Computed values

Q: What does DFT (PBEsol) give for Ba2CdMnO4 [P4/mmm] ((001) in-plane biaxial strain of +1.2%)?
A: The net moment is 0.00 μB/atom.

Task: estimate the r2SCAN meta-GGA result for Ag3MnAs2O8 [C2/c].
Answer: net moment 0.29 μB/atom

Q: What does DFT (PBE) give for MoO4Sn [Cmmm] (strained +2.4% in shear between [010] and [100])?
A: The net moment is 0.00 μB/atom.

Q: What does r2SCAN meta-GGA give for Be3Ti [R-3m] (+2.4% [11-20] uniaxial strain, lateral dimensions fixed)?
A: The net moment is 0.23 μB/atom.

Q: What does DFT (PBEsol) give for As4Cu7Mn [Amm2]?
A: The net moment is 0.27 μB/atom.

Q: What does DFT-LDA give for Co2GaNNi [P4/mmm]?
A: The net moment is 0.26 μB/atom.

Q: What does DFT-LDA give for HfO8V3 [C2/m]?
A: The net moment is 0.25 μB/atom.

Task: estimate the DFT (PBEsol) result for VNb2TaO8 [P2/m] (-1.5% biaxial strain in the (100) plane).
Answer: net moment 0.19 μB/atom

Experimentally, unstrained MnFe2Si (Fm-3m) has a saturation moment per atom of 0.4625 μB (2 K, spontaneous magnetization).
Q: What does DFT (PBE) give for MnFe2Si [R-3m] (-3% biaxial strain in the (11-20) plane, other dimensions held) (remark: doubtful)?
A: The net moment is 0.00 μB/atom.

Task: estimate the DFT (PBE) result for Mg3MnTe4 [P-4m2].
Answer: net moment 0.00 μB/atom

Q: What does DFT (PBEsol) give for normal spinel CuGa2O4 (remark: not the ground state)?
A: The net moment is 0.00 μB/atom.

Q: What does DFT (PBEsol) give for AlCoPt2 [R3m]?
A: The net moment is 0.31 μB/atom.